Simulation summary

Sr-Ca-Ag compound SrCaAg (space group I4mm, no. 107) by N12-SX -> DOS near E_F (about ±0.2 eV) 0.706 states/eV per atom, average Fermi velocity 5.595 10⁵ m/s
Fe-Co-Pd compound FeCoPd2 (space group I4/mmm, no. 139) by PBEsol -> volume per atom 13.0 Å3/atom
CuNi2TeO6 (space group R3) by r²SCAN+rVV10 (remark: doubtful: the cell's symmetry or starting geometry may have kept it from a lower structure) -> spin polarization near E_F -85.53 %
Sc-Pd-Ni compound Sc3PdNi2 (space group P4/mmm, no. 123), iron-for-nickel substitution, site fraction 1/8 by LDA (remark: doubtful: it includes the strain energy of another functional's geometry) -> energy of substitution 0.52 eV
HfGeO4 (space group I41/a), Zn substituting for Ge, 1 in 4 by LDA+U -> net spin magnetisation per cell 2 μ_B, max. atomic spin moment m_s 0.241 μ_B
P3Sc4Te (space group P63/mmc, no. 194), sulfur-for-phosphorus substitution (site 1 of 2), site fraction 1/18 by PBEsol -> energy of substitution -1.14 eV
ordered PtS0.75Te1.25 (space group P3m1, no. 156), iodine-for-tellurium substitution (site 2 of 5), site fraction 1/20 by r²SCAN+D3(BJ) -> cell length a 3.866 Å, average distance from the impurity site to the 3 nearest atoms 2.813 Å, ΔV_atom/V_atom 2.089 %
Ti-Co compound Ti3Co2 (space group P4/mmm, no. 123), (110) slab, film 6.2 angstroms in thickness by r2SCAN (remark: doubtful: two programs disagree under PBEsol) -> DOS near E_F (about ±0.2 eV) 0.681 states/eV per atom, max. atomic spin moment m_s 1.351 μ_B
zirconium vanadium boride (ZrVB4) (space group P6/mmm, no. 191), yttrium-for-zirconium substitution, site fraction 1/4 by PBEsol -> reflectance at 589 nm 50.83 %, refractive index at a wavelength of 589 nm 2.906, Im(ñ) at 589 nm 2.895, refractive index at a wavelength of 193 nm 2.305, Im(ñ) at 193 nm 1.758
beta-B3Si by GW (G₀W₀@HSE06) -> computed largest gap near E_F 2.308 eV, computed E_LUMO − E_HOMO 2.308 eV; vs measured: band gap = 2.0 eV (diffuse reflectance)
molybdenum ruthenium germanide (MoRuGe4) (space group P21/m, no. 11), (100) slab, film 6.3 angstroms in thickness by PBEsol -> surface formation energy 1.52 J/m^2
S4Se6Sn4Zr (space group P3m1, no. 156), antimony-for-selenium substitution (site 4 of 6), site fraction 1/18 by PET-OMat-S+D3(BJ) (machine-learned potential) -> energy of substitution 1.49 eV
Ba2S (space group P4/nmm), neutral Ba vacancy (13-fold site), 24-atom cell by r2SCAN -> DOS near E_F (about ±0.4 eV) 0.805 states/eV per atom
tsumoite (BiTe), yttrium-for-bismuth substitution (site 3 of 3), site fraction 1/18 by r²SCAN+D3(BJ) -> computed E_LUMO − E_HOMO 0.000 eV
Bi2PY3 (space group P-3m1, no. 164), neutral vacant phosphorus site, simulation box of 24 atoms by r2SCAN -> average outward displacement of the defect's nearest neighbors 0.088 Å, maximum host-atom displacement 0.091 Å
rubidium mercury indium telluride (RbHg2InTe4) (space group I222, no. 23), neutral mercury-on-indium antisite defect, simulation box of 32 atoms by r2SCAN (remark: doubtful) -> net spin magnetisation per cell 1 μ_B
strontium calcium hafnium oxide (SrCa3Hf4O12) (space group Pm, no. 6), barium-for-calcium substitution (site 2 of 3), site fraction 1/6 by r2SCAN -> energy of substitution 0.62 eV
Ba-Au-In compound Ba8AuIn2 (space group C2/m, no. 12) by r2SCAN -> minimum interatomic distance 3.439 Å
calcium tungsten oxide (CaWO4) (space group P2/c, no. 13) by HSE06+BSE -> binding energy of the lowest zero-momentum exciton 1.409 eV, lowest optically allowed excitonic transition energy 3.657 eV, refractive index at 589 nm including excitonic effects 2.147; vs measured: CaWO4 (tetragonal, I41/a): refractive index = 1.92 (anisotropic)
zirconium sulfide (ZrS3), chlorine-for-sulfur substitution (3-fold site) in a sheet, doped with 16.7% chlorine by HSE06 (remark: doubtful: the k-mesh, or the interpolation on it, may be too coarse) -> work function 5.29 eV
niobium tungsten molybdenum selenide (NbWMo2Se8) (space group Cm, no. 8), neutral tungsten-on-molybdenum antisite defect (site 2 of 2), relative to the pure elements, supercell of 24 atoms by optB88-vdW (remark: doubtful: it includes the strain energy of another functional's geometry) -> defect formation energy 0.35 eV
PtAg (space group P-3m1) by r²SCAN+SOC (remark: doubtful: it includes the strain energy of another functional's geometry) -> formation energy from the elements 0.00 eV/atom
calcium niobium oxide (Ca2Nb2O7) (space group Fd-3m, no. 227), strontium-for-calcium substitution, site fraction 1/8 by HSE06 -> computed largest gap near E_F 2.866 eV, computed E_LUMO − E_HOMO 2.866 eV; vs measured: undoped Ca2Nb2O7 (phase not stated): band gap = 4.3 eV (powder)
Sr-Cu-Al compound SrCu2Al3 (space group Cmcm, no. 63), neutral vacant copper site, simulation box of 24 atoms by HISS -> DOS near E_F (about ±0.4 eV) 0.224 states/eV per atom
Cl4NaOTa (space group C2/m, no. 12), nanosheet, 2 ML by MVS (remark: doubtful: the cells may differ in a second way, such as a distortion that only some of them made, so their differences needn't come from the stated change) -> electron affinity 4.76 eV
cobalt chromium phosphide (CoCrP2) (space group P21/m, no. 11), (010) slab, film 6.1 angstroms in thickness by PBEsol -> net spin moment 0.19 μ_B/atom
magnesium lead sulfide (MgPb2S3) (space group Immm, no. 71) by LDA (remark: doubtful) -> m_h* (harmonic average over directions) 0.259 m_0
barium nickel oxide (BaNiO2) (space group Cmcm, no. 63), iridium-for-nickel substitution, site fraction 1/8 by LC-ωPBE -> computed largest gap near E_F 6.945 eV, computed E_LUMO − E_HOMO 6.945 eV, net spin magnetisation per cell 1 μ_B, max. atomic spin moment m_s 0.574 μ_B
Mn-Ga compound Mn2Ga5, (100) thin film, thickness ~9 Å, Sn replacing the outermost Ga atoms by PBEsol+DMFT -> largest long-lived d-shell local moment in the paramagnetic state 2.915 μ_B, largest instantaneous d-shell magnetic moment 3.209 μ_B
Mo-W-Pt-Ni compound Mo2WPt6Ni3 (space group Cmmm, no. 65) by r²SCAN+rVV10 -> DOS near E_F (about ±0.4 eV) 1.067 states/eV per atom
Bi2Cu2LaO4S2 (space group C2/m, no. 12), boron-for-sulfur substitution, site fraction 1/8 by rVV10 (remark: doubtful: it relaxed to a cell whose proportions differ from the given one's by over 8%) -> DOS near E_F (about ±0.4 eV) 0.249 states/eV per atom
manganese telluride (MnTe2) (space group P-3m1, no. 164) by rVV10 -> lowest q = 0 optical phonon frequency ν_opt (minus sign if imaginary) 85.38 1/cm